First-principles data

With AM05, we obtain for Ru3Pb2Se2 (space group R-3m, rhombohedral) a V/N of 19 Å³ per atom.

Calculations on HfWC2 (space group R-3m) (+1% uniaxial strain along [1-100]) with DFT-PBE yield a lattice parameter a of 3.197 Å, a unit-cell edge length c of 15.56 Å, a crystallographic density Dx of 14.06 g/cm3, a mean nearest-neighbour distance of 2.229 Å, a minimum first-shell distance around C of 2.210 Å and a maximum first-shell C–neighbour separation r_max of 2.295 Å.

Calculations on CuRhAl (space group Pmmm) with DFT-PBEsol yield a crystallographic density Dx of 6.815 g/cm3, a mean nearest-neighbour distance of 2.473 Å, a lattice parameter a of 2.822 Å, a b lattice parameter of 4.012 Å, a unit-cell edge length c of 4.162 Å and an average of the 10 shortest interatomic distances from the Cu site of 2.727 Å.

When AgGaS2 (I-42d) at ambient pressure is measured, the volume is 21.15 Å³/atom (diffraction). With BLYP, we obtain for tetragonal silver gallium sulfide (at p = 2 GPa) a V/N of 23 Å³ per atom.

Calculations on Pb2MgF6 (space group P-3m1, trigonal) (at the lattice parameters of Ca2MgF6) with DFT-PBE yield a mean nearest-neighbour distance of 2.195 Å and an average of the 8 shortest interatomic distances from the Pb site of 2.411 Å.

Calculations on ordered PbTi0.5Hf0.5O3 (space group P4/mmm, tetragonal) with DFT (LDA) yield a V/N of 13 Å³ per atom.

With LAK, we obtain for tungsten trisulfide (WS3) (space group P4/ncc, tetragonal) (remark: doubtful: it includes the strain energy of another functional's geometry) a formation energy per atom of -0.4 eV per atom.

Calculations on Ba3SrNb2O9 (space group P63/mmc, hexagonal) (-0.75% uniaxial deformation along [1-100]) with DFT-PBEsol yield a calculated E_gap of 3.4 eV.

Experimentally, unstrained Bi2S3 (Pnma) has a density of 6.73 g/cm³. Calculations on bismuth sulfide (Bi2S3) (space group R-3m, rhombohedral) ((0001) in-plane biaxial strain of -0.75%) with r2SCAN+D3(BJ) yield a lattice parameter a of 3.983 Å, a unit-cell edge length c of 28.26 Å, a crystallographic density Dx of 6.596 g/cm3, a mean nearest-neighbour distance of 2.767 Å, a minimum first-shell distance around Bi of 2.717 Å and a maximum first-shell Bi–neighbour separation r_max of 2.966 Å.

With DFT (r2SCAN), we obtain for YbMg2Sb2 (space group P-3m1, trigonal) ((0001) in-plane biaxial strain of +1.5%) a frequency of the lowest Γ-point optical mode (negative values denote imaginary frequencies) of 79.40 cm⁻¹.

Calculations on Au4InP (space group F-43m, cubic) (at the lattice parameters of Au4InAs) with WC (remark: doubtful) yield a DOS within ~0.2 eV of EF of 0.397 states/eV per atom.

Calculations on ordered Ga0.5Al0.5As0.5P0.5 (space group I212121, orthorhombic) with PET-OMAD-S (machine-learned potential) yield a Voigt–Reuss–Hill shear modulus of 39.80 GPa, a VRH Young's modulus of 101.1 GPa, a Hill-averaged Poisson ratio of 0.271, a hardness (Vickers, empirical estimate) of 6.009 GPa, a longitudinal wave velocity of the polycrystalline aggregate of 5.688 km s⁻¹ and an aggregate shear-wave velocity VS of 3.189 km s⁻¹.

Calculations on CaMg2Bi2 (space group P-3m1, trigonal) (ε = +1% along [1-100], all other strain components zero) with DFT (r2SCAN) yield a calculated E_gap of 1.1 eV.

With PBE+U, we obtain for GdCrGe3 (space group P63/mmc, hexagonal) a V/N of 18 Å³ per atom.

Calculations on Sr2Zr7O16 (space group R-3) with DFT-PBEsol (remark: doubtful) yield a me* of 2.83 mₑ.

Calculations on ordered Mg0.75Zn0.25O (space group R3m, rhombohedral) with AM05 yield a formation energy per atom of -2.4 eV per atom.

Calculations on a sheet of ZrSSe with DFT-PBEsol yield a mean nearest-neighbour distance of 2.587 Å, a height difference Δz between the highest and lowest atoms of 3.026 Å, a lattice parameter a of 3.680 Å and an average of the 6 shortest interatomic distances from the Zr site of 2.610 Å.

With DFT-PBE, we obtain for ZrSi4C5 (space group P3m1, trigonal) a calculated E_gap of 0.8 eV.

With AM05, we obtain for Sc2PCl (space group Fmmm, orthorhombic) (at p = 3 GPa) a DOS within ~0.2 eV of EF of 0.682 states/eV per atom.

With DFT-PBEsol, we obtain for TiNbRu2 (space group Fm-3m, cubic) a frequency of the lowest Γ-point optical mode (negative values denote imaginary frequencies) of 178.5 cm⁻¹.

Calculations on MgZn7O8 (space group Pm) (+1.6% uniaxial strain along [010]) with r2SCAN+D3(BJ) yield a hole effective mass mh* harmonically averaged over directions of 0.669 mₑ.

With DFT (r2SCAN), we obtain for Janus PtSSe (space group P3m1, trigonal) (P3m1 atomic arrangement with 100% mixed pairs) (remark: doubtful: it includes the strain energy of another functional's geometry) an E_rel (reference: P3m1 ordering, 60% unlike pairs) of -2.339 meV per atom.

Calculations on VTaO4 (space group I41md, tetragonal) with BLYP (remark: doubtful: it includes the strain energy of another functional's geometry) yield a relative energy E_rel (reference: Cmc21 structure) of -166.5 meV per atom.

In the lab, LaHg2 (P6/mmm) shows a volume of 25.83 Å³/atom (diffraction). With DFT (r2SCAN), we obtain for LaHg2 (space group P6/mmm) a V/N of 27 Å³ per atom.

Calculations on bismuth monobromide (BiBr) (space group C2/m, monoclinic) with rev-vdW-DF2 yield a me* of 0.17 mₑ.

In experiments on Sn3N4 (Fd-3m), the bulk modulus is 158 GPa (powder, high-pressure X-ray diffraction in argon). With PET-OMAD-S (machine-learned potential), we obtain for tin nitride (Sn3N4) (space group I-43d, cubic) a compression modulus of 96 GPa.

With DFT-PBEsol, we obtain for Al2B3N5 (space group R3m, rhombohedral) (-1.5% uniaxial deformation along [0001]) a hole effective mass mh* harmonically averaged over directions of 1.074 mₑ, a strain-induced change in total energy of 4.055 meV per atom and a σ_uniaxial (tensile > 0) of -11.10 GPa.

Calculations on Na2AlBC2 (space group P-6m2) (at 4 GPa) with DFT (LDA) yield a V/N of 11 Å³ per atom.

With DFT (r2SCAN), we obtain for GeSc2S2Te2 (space group R3m, rhombohedral) (remark: doubtful: it includes the strain energy of another functional's geometry) a formation energy per atom of -0.6 eV per atom.

With DFT (LDA), we obtain for ordered Ge0.625Si0.375 (space group R3m, rhombohedral) a hole effective mass mh* harmonically averaged over directions of 0.108 mₑ.

Calculations on Al3V3N8 (space group R-3m, rhombohedral) with PET-OMAD-S (machine-learned potential) yield a formation energy per atom of -1.0 eV per atom.

With PET-OMat-S (machine-learned potential), we obtain for Zr6GaSn (space group P-6m2) a compression modulus of 96 GPa.